Computed values

We ran rMS-RPBEl on metacinnabar (mercury sulfide) (+1.2% shear deformation between [110] and [001]) and found that its calculated energy gap is 0.00 eV. When HgS (F-43m) is measured, the optical gap is 0.54 eV (film, absorption edge from transmission and reflection).